First-principles data

| Crystal | Space group | Case | expt. | Theory | Result |
|---|---|---|---|---|---|
| tetragonal nickel (Ni) | I4/mmm | - | Ni (Fm-3m): volume = 10.94 Å³/atom (293 K, diffraction) | CHGNet 0.3.0 (machine-learned potential) | average volume per atom 10.9 Å^3/atom |
| tetragonal CoPtNi2Si4 | I4mm | -1.2% biaxial strain in the (001) plane | - | mTASK | density of states N(E) averaged over approximately E_F ± 0.2 eV 0.251 states/eV per atom |
| tetragonal Pu2Rh2In | P4/mbm | +3% shear strain between [110] and [001] | - | PBEsol+D3(BJ) | density of states N(E) averaged over approximately E_F ± 0.2 eV 2.704 states/eV per atom; spin polarization near the Fermi level 82.60 %; highest spin moment of any atom 4.570 μ_B |
| orthorhombic LiEuGe2 | Pnma | - | - | PBE+U | E_form -0.55 eV per atom |
| InZr3C2 | P63/mmc | - | - | PET-OMat-S (machine-learned potential) | E_form -0.83 eV per atom |
| Li2HfF6 | P-31m | at 9 GPa | - | LDA | average high-frequency dielectric constant 2.412; orientationally averaged refractive index in the long-wavelength limit 1.553; linear birefringence (e-ray index minus o-ray index) 0.003 |
| orthorhombic PbAu2SiSe4 | I222 | - | - | LAK | average volume per atom 29.3 Å^3/atom |
| monoclinic calcium metavanadate (CaV2O6) | C2/m | - | - | HSE06 | calculated E_g 4.55 eV |
| orthorhombic ruthenium monoboride (RuB) | Immm | - | - | PET-MAD-S 1.6 (machine-learned potential) | average volume per atom 10.2 Å^3/atom |
| orthorhombic Ba2TiOS3 | Immm | - | - | SevenNet-0+D3(BJ) (machine-learned potential) | E_form -2.27 eV per atom |
| Ge7Si6C3 | R3m | at 12 GPa | - | rSCAN | calculated E_g 0.00 eV |
| monoclinic C5FeO5 | C2/c | at 0.5 GPa | C5FeO5 (C2/c): a = 11.71, b = 6.8, c = 9.28 Å (X-ray diffraction, on the paper's own axes) | HSE06+D3 | a 11.54 Å; unit cell dimension b 6.650 Å; cell parameter along the c axis 9.132 Å; ρ 1.956 g/cm³; average nearest-neighbor distance 1.202 Å; d_min(C–first shell) 1.141 Å |
| Y4Si5Ge3 | C2 | - | - | SevenNet-l3i5 (machine-learned potential) | average volume per atom 20.6 Å^3/atom |
| tetragonal Ni2CuIn | P4/mmm | - | - | r2SCAN | calculated E_g 0.00 eV |
| As2S3 | Pnma | - | As2S3 (amorphous, glass): optical gap = 2.39 eV (approximate) | r2SCANh | calculated E_g 1.79 eV |
| hexagonal ordered Ta0.5Nb0.5Ir3 | P-6m2 | +3% biaxial strain in the (0001) plane | - | TPSS | density of states N(E) averaged over approximately E_F ± 0.2 eV 0.412 states/eV per atom |